monoclinic ordered Na$_{1.25}$Li$_{0.75}$S in No. 6; DFT-r2SCAN (remark: doubtful: the cell and its end members may not have kept one structure); enthalpy of mixing ΔH$_{mix}$ from the Pnma end members Li$_2$S and Na$_2$S 1.174 meV atom⁻¹
orthorhombic VPd$_2$ in No. 71, uniaxial [001] strain of -1.6%; DFT-PBEsol; volume 14 Å3/atom; vs measured: unstrained VPd2 (Immm): volume 14.18 Å³/atom (diffraction)
hexagonal LaIr$_2$Al$_3$ in No. 191; DFT-r2SCAN; ρ$_{ph}$(300 K) in the ab plane 51.90 μΩ-cm; phonon-limited electrical resistivity ρ$_c$ at 300 K 9.111 μΩ-cm; dimensionless electron–phonon coupling λ$_{el}$-ph 0.516; mean free path of electrons at 300 K 8.906 nm
CsRbO2 in C2221; MACE-MPA-0 (machine-learned potential); bulk modulus K 21 GPa
tetragonal PbTe$_3$ in No. 123; DFT-r2SCAN; lowest zone-center optical phonon frequency (negative if imaginary) 33.62 cm^-1
cubic Y$_4$O in No. 221; DFT-PBEsol; maximum zone-centre vibrational frequency of the computational cell 273.6 cm^-1; VRH Poisson's ratio 0.321
Be2Hg4TeSe5 in Cm, -4.5% biaxial strain in the (001) plane; DFT-HSE06 (remark: without LO-TO splitting); highest Γ-point phonon frequency 545 cm^-1
trigonal Cs$_2$PbF$_6$ in No. 164, pressurized to 4.5 GPa; DFT-r2SCAN (remark: without LO-TO splitting); highest Γ-point phonon frequency 524 cm^-1
orthorhombic ordered Cd$_{0.5}$Hg$_{0.25}$Zn$_{0.25}$Se in No. 25; MACE-MPA-0 (machine-learned potential); G$_{Hill}$ 14.91 GPa; Hill-averaged Young's modulus 40.07 GPa; VRH Poisson's ratio 0.343; longitudinal wave speed c$_L$ in a polycrystal 3.270 km s⁻¹; aggregate shear-wave velocity V$_S$ 1.597 km s⁻¹; θ$_D$ from the mean sound velocity 174.6 K
monoclinic VNi$_5$ in No. 12; DFT-HSE06; enthalpy of formation 0.0 eV atom⁻¹
Ti2VGe2Si4 in C222; HSEsol; D(E) averaged from about 0.2 eV below to about 0.2 eV above E$_F$ 0.257 states/eV per atom
trigonal ordered Ga$_{0.5}$Al$_{1.5}$NP in No. 156, biaxially strained by +4.5% in the (0001) plane; vdW-DF2; strain energy per atom 37.91 meV atom⁻¹; average in-plane stress (tensile positive) 7.621 GPa
ZrTiV4 in F-43m; DFT-PBEsol (remark: without LO-TO splitting); highest Γ-point phonon frequency 292 cm^-1
cubic BAs in No. 216, biaxially strained by +1% in the (110) plane; DFT-HSE06; calculated energy gap 1.8 eV; vs measured: unstrained BAs (cubic, F-43m): band gap 1.81 eV
tetragonal Ga$_2$AlBN$_4$ in No. 111, biaxially strained by +0.75% in the (001) plane; MS2; calculated minimum direct band gap 2.830 eV
tetragonal ordered Ba$_{0.5}$Sr$_{0.5}$WO$_4$ in No. 82; DFT-HSE06; calculated energy gap 6.2 eV
WNbC2 in Pmm2; DFT-PBEsol; lowest zone-center optical phonon frequency (negative if imaginary) 174.6 cm^-1
rhombohedral YInSTe in No. 160; M06; calculated energy gap 2.2 eV
orthorhombic VMo$_3$ in No. 71; PET-MAD-S 1.6 (machine-learned potential); lowest zone-center optical phonon frequency (negative if imaginary) 166.3 cm^-1
orthorhombic CoCu$_2$Al in No. 47; DFT-r2SCAN; density 7.707 g/cm3; mean NN distance 2.468 angstrom; a-axis length 3.472 angstrom; unit-cell edge length b 3.507 angstrom; lattice constant c 3.768 angstrom; Co-site bond length averaged over the 12 nearest neighbours 2.535 angstrom
GaAlB2N4 in Cm; DFT-r2SCAN; a-axis length 10.49 angstrom; unit-cell edge length b 2.842 angstrom; lattice constant c 5.007 angstrom; density 4.355 g/cm3; mean NN distance 1.667 angstrom; β (conventional cell) 117.1 degrees
monoclinic Cs$_2$PbI$_4$ in No. 12; MACE-MPA-0 (machine-learned potential); lowest zone-center optical phonon frequency (negative if imaginary) 25.70 cm^-1
tetragonal Au$_2$HgGeTe$_4$ in No. 121, uniaxial [100] strain of +1%; r2SCAN+SOC; calculated energy gap 0.0 eV
tetragonal ordered ZrTiSi$_{0.75}$Ge$_{0.25}$ in No. 107; DFT-PBEsol; D(E) averaged from about 0.4 eV below to about 0.4 eV above E$_F$ 0.828 states/eV per atom; maximum zone-centre vibrational frequency of the computational cell 354.4 cm^-1; enthalpy of mixing ΔH$_{mix}$ from the P4/nmm end members ZrTiSi and ZrTiGe 0.114 meV atom⁻¹